According to r2SCAN+U+rVV10, cesium titanium chloride (CsTi2Cl7) [I4_1/amd] has a volume per atom of 25.8 Å3/atom. As measured, CsTi2Cl7 (P2/c) has a volume of 26.16 Å³/atom (diffraction).
According to HSEsol, LiSbSe2 [P-3m1] has a calculated band gap of 0.99 eV.
At the r2SCAN+U+rVV10 level, delafossite cuprous ferrite [R-3m] shows a calculated band gap of 0.91 eV. When it is measured, the band gap is 1.15 eV (optical).
At the PBE0 level, B3Lu5O12 [P6_3/m] shows a calculated band gap of 4.72 eV.
According to r2SCAN+U, CsCr4O8 [I4/m] has a site magnetic moment (max.) of 2.03 Bohr magnetons, a volume magnetization μ_0M of 0.71 T, a magnitude of the spin polarisation of the Fermi-level density of states of 100 % and an energy gain of the FM state over the most stable alternative spin configuration of 35 meV per magnetic atom.
According to DFT (r2SCAN), Cs2AuSn intermetallic [I-42m] has a magnetization M of 0.00 μB per atom.
According to r2SCAN+rVV10, silver tantalum chloride (AgTaCl6) [R3] has a formation enthalpy of -1.40 eV per atom.
According to DFT (r2SCAN), cesium barium tin fluoride (Cs2BaSnF6) [R3] has a magnetization M of 0.00 μB per atom.
At the hybrid DFT (HSE06) level, lead beryllium fluoride (Pb2BeF6) [C2/c] shows a volume per atom of 14.7 Å3/atom.
According to DFT (r2SCAN), Sc10Mn3Co8Ga3 intermetallic [R-3m] (remark: the magnetic order is undecided) has a site magnetic moment (max.) of 1.47 Bohr magnetons, a volume magnetization μ_0M of 0.00 T, a magnitude of the spin polarisation of the Fermi-level density of states of 2 % and an energy gain of the FM state over the most stable alternative spin configuration of -18 meV per magnetic atom.
At the r2SCAN+U level, calcium vanadium oxide (Ca2V3O8) [C2/m] (remark: the magnetic order is undecided) shows a site magnetic moment (max.) of 0.81 Bohr magnetons, a volume magnetization μ_0M of 0.22 T and an energy gain of the FM state over the most stable alternative spin configuration of 0.0 meV per magnetic atom.
According to DFT (PBE), LaRh2Sn2 intermetallic [P4/nmm] has a magnetization M of 0.00 μB per atom.
At the DFT (PBE) level, TmCu4In intermetallic [F-43m] (remark: 4f moments left out) shows a magnetization M of 0.00 μB per atom.
According to DFT (r2SCAN), Mn3Co3Ga2C [P42/mmc] has a volume per atom of 11.7 Å3/atom.
According to DFT (r2SCAN), Cl3CsSi [R3m] has a magnetization M of 0.00 μB per atom.
At the DFT (r2SCAN) level, scandium iron germanide (ScFe2Ge2) [Pbcm] shows a magnetization M of 0.00 μB per atom.